First-principles data

Measurements on MgO3Zn2 (alloy, P63mc) find a band gap of 3.99 eV (film, optical transmission). We ran PBE0 with 27% exact exchange on MgO3Zn2 (R3m) (share: 27) and found that its band gap by PBE0 with 27% exact exchange is 3.96 eV.